Simulation summary

Task: estimate the DFT (PBEsol) result for a neutral Al antisite on the Sc site (site 2 of 3) in AlN3Sc2 (P2/m) (24 atoms per supercell, pure elements as reference) (remark: doubtful: it includes the strain energy of another functional's geometry).
Answer: E_form 1.7 eV

Q: What does AM05 give for a neutral Cd monovacancy in CdIn2Li4Pd (R3m) (32 atoms per supercell, pure elements as reference)?
A: The E_form is 1.1 eV.

Q: What does r2SCAN+rVV10 give for InN3ScY (I4mm)?
A: The reciprocal of the direction-averaged inverse hole effective mass is 0.403 mₑ.

Q: What does DFT (PBEsol) give for the (100) facet of Co2RuSi3V3 (Imm2) (thickness t = 7.7 Å)?
A: The E_vac − E_F is 4.5 eV.

Q: What does DFT (PBEsol) give for Al2In3P5 (I-4m2)?
A: The S-wave velocity of the polycrystalline material is 3.045 km s⁻¹ and the Debye temperature from elastic constants is 354.4 K.

Task: estimate the r2SCAN+D4 result for a neutral As vacancy in Al3As2Sb (I-4m2) (30-atom cell).
Answer: net μ_spin per cell 1 μ_B and maximum spin magnetic moment on a single atom 0.042 μ_B

Q: What does DFT-LDA give for a neutral Bi monovacancy in rhombohedral bismuth iron oxide (30 atoms per supercell, pure elements as reference) (remark: doubtful: it includes the strain energy of another functional's geometry)?
A: The E_form is 4.2 eV.

Q: What does DFT (PBE) give for a Pb-for-Sc substitution in a sheet of SbScTe3 (on 1 of 4 sublattice sites) (remark: doubtful)?
A: The E_vac − E_F is 5.3 eV.

Task: estimate the r2SCAN meta-GGA result for an O-for-N substitution (site 3 of 3) in HfN6Nb5 (P-6m2) (doped with 16.7% oxygen).
Answer: DOS within ~0.4 eV of E_F 0.239 states/eV per atom

Q: What does HSE06@PBE give for the (010) facet of Cs2KRbS6 (Cm) (thickness t = 11.4 Å)?
A: The computed energy gap is 2.5 eV.

Q: What does DFT (PBEsol) give for B2 ScAg (Pm-3m)?
A: The lattice parameter a is 3.381 Å, the mass density is 6.568 g/cm³, the mean distance to the closest neighbouring atom is 2.928 Å and the minimum distance between any two atoms is 2.928 Å.
As measured, it has a = 3.412 Å (experimental lattice constant quoted from earlier work).

Task: estimate the PET-OMAD-S (machine-learned potential) result for Ga2NP (P3m1).
Answer: volume per atom 15 Å3/atom

Task: estimate the DFT-LDA result for C54 titanium digermanide.
Answer: DOS within ~0.2 eV of E_F 0.376 states/eV per atom

Q: What does HSE06@PBE give for the (100) facet of theta-aluminum(III) oxide (thickness t = 22.9 Å)?
A: The ionisation energy is 8.1 eV.

Task: estimate the DFT (PBEsol) result for the (10-11) facet of titanium(IV) oxide (P3221) (thickness t = 7.8 Å).
Answer: surface energy 0.3 J m⁻²
Experimentally, TiO2 (rutile, P42/mnm) has a mean surface energy of 2.2 J/m² (calorimetry).

Q: What does r2SCAN meta-GGA give for a vanadium-for-Ti substitution (next to 4 C and 2 N) in CNTi2 (P4/mmm) (on 1 of 16 sublattice sites)?
A: The DOS within ~0.4 eV of E_F is 0.317 states/eV per atom.

Q: What does DFT (PBEsol) give for the (11-20) facet of HgMgO2 (P3m1) (thickness t = 8.4 Å)?
A: The CBM depth below vacuum is 5.1 eV.

Task: estimate the PBEsol+D3 result for a sheet of MgSn3O4 (I4mm) (1 layer).
Answer: cleaving energy 0.7 J m⁻²

Task: estimate the HSE03 result for a Hg-for-Au substitution in rubidium auride (Pm-3m) (on 1 of 16 sublattice sites).
Answer: computed max. energy gap near E_F 0.212 eV, computed electronic gap between occupied and empty levels 0.000 eV and maximum spin magnetic moment on a single atom 0.017 μ_B

Task: estimate the DFT (PBE) result for S substituting for Br in RbSn2AsBr2 (P-6m2) (1 in 8) (remark: doubtful: it includes the strain energy of another functional's geometry).
Answer: ΔE_sub 0.9 eV

Q: What does PBE0 give for a Bi-for-Sn substitution in GeO8SiSn2 (Cmmm) (on 1 of 4 sublattice sites)?
A: The computed max. energy gap near E_F is 1.141 eV and the computed electronic gap between occupied and empty levels is 0.000 eV.

Task: estimate the PBE0@PBE result for WMoO6 (Amm2).
Answer: computed lowest direct band-gap energy E_dir 3.101 eV

Q: What does PBE+D3(BJ) give for Ga3InO6 (Cm) (remark: doubtful: it includes the strain energy of another functional's geometry)?
A: The E_form is -1.8 eV per atom.

Task: estimate the SevenNet-0 (machine-learned potential) result for MnFeCo2 (P4mm).
Answer: volume per atom 10 Å3/atom